First-principles data

At the PBEsol level, the point defect Rh(Cr) (q = 0) in CrIr2Rh (space group I4/mmm, no. 139) (vs. pure elements, 32 atoms/cell) shows a formation enthalpy of 0.34 eV.

According to HSE06, the (101) face of CaNiAgGe (space group P4/nmm, no. 129) (slab thickness = 11.0 Å) has a computed electronic band gap of 0.00 eV.

According to vdW-DF3-opt1, the (100) face of Ti2Mo3Si3 (space group Ibam, no. 72) (slab thickness = 9.6 Å) has a D(E) averaged from about 0.2 eV below to about 0.2 eV above E_F of 0.960 states/eV per atom.

According to LAK, the point defect Fe(Mn) in YMn4Al8 (space group I4/mmm, no. 139) (dopant: Fe, 25%) has a D(E) averaged from about 0.4 eV below to about 0.4 eV above E_F of 0.439 states/eV per atom, a spin polarization near the Fermi level of -32.00 %, a net spin magnetic moment per cell of 9.974 μ_B and a largest local magnetic moment (spin contribution) of 3.142 μ_B.

According to HSEsol, Hf2CoSb (space group P21/m, no. 11) has a computed electronic band gap of 0.00 eV.

At the HSE06 level, Pb substituting for Al in In3AlAsSb3 (space group Amm2) (1 in 4) (remark: doubtful) shows a substitution energy of 1.45 eV.

According to PBEsol, Be6Mn8Si6O24SeS (space group P23, no. 195) (remark: not the ground state) has an average volume per atom of 12.3 Å^3/atom.

According to TM, YbScBi4O8I2 (space group I4/mmm, no. 139) has a D(E) averaged from about 0.4 eV below to about 0.4 eV above E_F of 0.346 states/eV per atom.

At the PBEsol level, a (100) slab of RhPd4Ni4 (ca. 8 Å thick, in the ordered crystal's own setting, outermost Ni sites occupied by Pt) shows an average distance from each atom to its closest neighbor of 2.584 Å, a thickness between the outermost atoms of 6.827 Å and a substituent–host NN distance in the slab of 2.583 Å.

At the r2SCAN level, ordered Ba1.5Sr1.5SnTe4 (space group Pm, no. 6) shows a computed electronic band gap of 1.22 eV.

According to DD-r2SCANH, the point defect Te(S) (site 4 of 4) in W2SnS4Se2 (space group P1, no. 1) (1 out of 16) has a computed largest gap near E_F of 0.657 eV and a computed HOMO-LUMO energy gap ΔE_HL of 0.657 eV.

At the HSE06 level, Pd4Au5 (space group Immm, no. 71) shows a computed electronic band gap of 0.00 eV.

At the PBEsol level, the point defect Va(Cu) (q = 0) in YCo3Cu2 (space group P6/mmm, no. 191) (36-atom simulation cell) shows a D(E) averaged from about 0.4 eV below to about 0.4 eV above E_F of 0.935 states/eV per atom, a spin polarization near the Fermi level of -51.39 %, a net spin magnetic moment per cell of 21.74 μ_B and a largest local magnetic moment (spin contribution) of 1.385 μ_B.

At the r2SCAN level, the point defect La(Ca) in inverse perovskite Ca3SnO (1 out of 21) shows a cell length a of 4.834 Å, an average nearest-neighbor distance at the 2-coordinate dopant site of 2.459 Å and a volumetric strain based on volume per atom of 1.053 %.

When UO3 (P-3m1) is measured, the band gap is 2.26 eV (film, UV-vis spectroscopy). According to HSE06, alpha-UO3 (space group P-3m1, no. 164) has a computed largest gap near E_F of 3.071 eV and a computed HOMO-LUMO energy gap ΔE_HL of 3.071 eV.

At the r2SCAN+D3(BJ)-ATM level, MgIn8 (space group I4/mmm, no. 139) (remark: doubtful) shows a D(E) averaged from about 0.4 eV below to about 0.4 eV above E_F of 0.435 states/eV per atom.

According to PET-OMat-S (machine-learned potential), Ba2Pd6CuP (space group R-3m) has a lowest zone-centre optic mode frequency (negative when imaginary) of 24.43 cm^-1.

At the PET-OMat-S (machine-learned potential) level, Cr2CoNi5 (space group I4/mmm, no. 139) shows an E_f of 0.02 eV/atom.

According to OFR2, PdPt2AgO6 (space group Cmmm, no. 65) (remark: doubtful: it includes the strain energy of another functional's geometry) has a mixing enthalpy with respect to Cmmm Pt3AgO6 and Cmmm Pd3AgO6 of -20.83 meV per atom.

At the HISS level, Ni6AgCu (space group P-1, no. 2) shows a computed electronic band gap of 0.00 eV.

At the r2SCAN level, the point defect Rb(i) (q = 0) in glaserite-type Rb1.5Na0.5RuO4 (28-atom simulation cell) shows a maximum host-atom displacement of 0.894 Å.

At the r2SCAN level, the point defect Pd(Co) in Mn2CoGa (space group F-43m, no. 216) (1 out of 8) shows a cell length a of 5.935 Å, an average nearest-neighbor distance at the 8-coordinate dopant site of 2.632 Å and a volumetric strain based on volume per atom of 2.155 %.

At the r2SCAN level, a neutral Te vacancy (next to 4 Cd) in Mg2Cd2ZnTe5 (space group I-4m2) (50-atom cell, from the pure elements) shows a formation enthalpy of 2.81 eV.

At the r2SCAN level, the point defect Bi(Pt) in L12 Fe3Pt (1 out of 8) (remark: doubtful) shows a net spin magnetic moment per cell of 73.26 μ_B.

At the PBEsol+DMFT level, the (11-20) surface of RuCoPbO6 (space group P312) (5.0 Å film) shows a long-time d-shell moment in the paramagnet (maximum over sites) of 2.647 μ_B and a largest instantaneous d-shell magnetic moment of 2.854 μ_B.

According to r2SCAN, kononovite (NaMgSO4F) has a photon energy at which the absorption coefficient reaches 10 μm⁻¹ of 8.679 eV, a reflectivity at 589 nm of 4.485 %, a refractive index at a wavelength of 589 nm of 1.537, a k at 589 nm of 0.000, a refractive index at a wavelength of 193 nm of 1.667 and a k at 193 nm of 0.000.

At the r2SCAN level, A15 Nb3Au shows an E_f of -0.13 eV/atom.

At the r2SCAN level, the (100) face of La3Cu2Zn7 (space group C2/m, no. 12) (slab thickness = 4.4 Å) shows an E_surf of 1.03 J m⁻².

At the MACE-MPA-0 (machine-learned potential) level, the point defect Sn(Sb) in Ti4C2SbP (space group P-6m2, no. 187) (1 out of 4) shows a substitution energy of -0.14 eV.

According to SG4, CdZn2S3 (space group P31m) (remark: doubtful: it includes the strain energy of another functional's geometry) has an E_f of -0.66 eV/atom.

At the r2SCAN+rVV10 level, CaY2Se4 (space group Imma) shows a harmonic average of the effective mass of holes over crystal directions of 0.651 m₀.

At the BEEF-vdW level, the point defect Si(Ge) (q = 0) (site 7 of 8) in ordered Sn0.1875Si0.3125Ge0.5 (space group R3m, no. 160) (48-atom simulation cell) shows a D(E) averaged from about 0.4 eV below to about 0.4 eV above E_F of 0.064 states/eV per atom.